Simulation summary

formula & symmetry & case & theory & remark & calculated band gap [eV] & observed \\
\hline
Pd(111) surface & Fm$\bar{3}$m & 13.4 Å film & DFT-PBEsol & - & 0.0 & bulk Pd (Fm-3m): band gap = 0 eV (a metal, no gap) \\
Bi$_{5}$SbSeTe$_{8}$ & Cm & two-dimensional structure, 2 layers & PBE+D3(BJ) & - & 0.5 & - \\
BaAgO2 & - & (001) film, about 9 Å thick (on the ordered crystal's own axes), with Rb for the outermost Ba & PBE+D3(BJ) & - & 0.0 & - \\
CsSnI$_{2}$Br perovskite & P4/mmm & - & GW (G0W0 from PBE) & - & 0.8 & CsSnI2Br (phase not stated): optical gap = 1.37 eV (Tauc plot) \\
titanium niobium manganese phosphide TiNb$_{2}$MnP$_{2}$ & Pmn2$_{1}$ & - & r2SCAN+rVV10 & - & 0.0 & - \\
Cd$_{6}$Mg$_{5}$HgS$_{6}$Te$_{6}$ & P31m & - & hybrid DFT (HSE06) & - & 1.3 & - \\
potassium sodium antimonide K$_{2}$NaSb & P6$_{3}$mc & - & rev-vdW-DF2 & - & 0.3 & - \\
chalcopyrite CuGaSe$_{2}$ & I$\bar{4}$2d & - & DFT-PBEsol & doubtful: the gap is so narrow that the bands may be crossed or inverted & 0.1 & band gap = 1.6 eV \\
SnPtSe$_{2}$S$_{2}$ & - & two-dimensional structure & hybrid DFT (HSE06) & - & 2.1 & - \\
scandium copper gallium oxide ScCu$_{2}$GaO$_{4}$ & P$\bar{3}$m1 & (11$\bar{2}$0) slab, 4.6 Å film & DFT (r2SCAN) & - & 1.1 & - \\
Sr$_{2}$CaGa$_{3}$Ge$_{3}$H$_{3}$ & R3 & - & revPBE+D3(BJ) & - & 0.5 & - \\
cubic Cd$_{4}$Rb$_{3}$KCl$_{12}$ & Im-3m, cubic & - & HSE06@PBE & - & 3.0 & - \\
Ag$_{2}$GeS$_{3}$(010) surface & Cmc2$_{1}$ & 10.4 Å film & hybrid DFT (HSE06) & - & 2.0 & bulk Ag2GeS3 (Cmc21): band gap = 1.98 eV (optical absorption edge) \\
Ti$_{4}$Ni$_{4}$SiGe$_{3}$ & P$\bar{4}$3m & - & r2SCAN+rVV10 & - & 0.8 & - \\
BiSbSeTe$_{2}$ & C2/m & two-dimensional structure, 1 layer & hybrid DFT (HSE06) & - & 1.1 & - \\
Li$_{2}$H$_{2}$SeO$_{5}$ & P2$_{1}$ & - & DFT-PBE & - & 4.3 & - \\
ordered Ga$_{0.8}$Al$_{0.2}$As & Imm2 & - & HSE06@PBE & - & 1.4 & Ga0.8Al0.2As (alloy, F-43m): band gap = 1.7 eV (film, host layers of quantum well solar cell) \\
Sc5InN6 & C2/m & - & HSE03 & - & 1.4 & - \\
ordered Si$_{0.5}$Ge$_{0.5}$(001) surface & Pmma & 5.6 Å film, hydrogen-capped & HSE06@PBE & - & 2.6 & Si0.5Ge0.5 (alloy, amorphous): optical gap = 1.45 eV (film, hydrogenated a-Si,Ge:H, about 50 at.% Ge, glow discharge, Tauc plot) \\
ferroelectric LiNbO$_{3}$ & R3c & - & DFT (LDA) & - & 3.5 & band gap = 4.2 eV (trigonal, single crystal) \\
ordered Mg$_{0.5}$Zn$_{0.5}$O(11$\bar{2}$0) surface & R$\bar{3}$m & 7.6 Å film & PBE0@PBE & - & 3.2 & Mg0.5Zn0.5O (alloy): band gap = 4.5 eV (film, metastable solid solution) \\
orthorhombic TlI & - & two-dimensional structure, 1 layer & HSE06@PBE & - & 3.4 & bulk TlI (Cmcm): band gap = 2.8 eV \\
rock-salt InSe & Fm$\bar{3}$m & - & PW91 & - & 0.0 & InSe (phase not stated): band gap = 1.2 eV (approximate) \\
SrCaSTe & R3m & - & hybrid DFT (HSE06) & - & 2.4 & - \\
In$_{2}$AlP$_{2}$Sb(100) surface & Imm2 & 4.2 Å film & PBEsol+D3(BJ) & - & 1.5 & - \\
hafnium oxide HfO$_{2}$ & P4$_{2}$/nmc & (100) slab, 5.4 Å film & DFT-PBE & - & 2.6 & bulk HfO2 (phase not stated): band gap = 5.8 eV \\
K2PtC2 & - & (11-20) film, about 10 Å thick (on the ordered crystal's own axes), with Rb for the outermost K & TPSS & - & 0.8 & - \\
zinc-blende ZnS & - & - & hybrid DFT (HSE06) & - & 3.2 & band gap = 3.6 eV (sphalerite) \\
niobium oxide NbO$_{2}$ & I4$_{1}$/a & (110) slab, 3.4 Å film & DFT-PBE & - & 0.0 & NbO2 (distorted rutile, body-centred tetragonal, I41/a): band gap = 0.85 eV (film, optical absorption) \\
Ga3P2As & Cm & (010) surface, 17.5 Å film & DFT (LDA) & - & 0.9 & - \\
ordered ZnS$_{0.5}$Se$_{0.5}$ & P3m1 & - & HSE06@PBE & - & 2.6 & - \\
CdP2 & Pna21 & (010) surface, 5.5 Å film & DFT (r2SCAN) & - & 1.1 & bulk CdP2 (phase not stated): band gap = 2.02 eV \\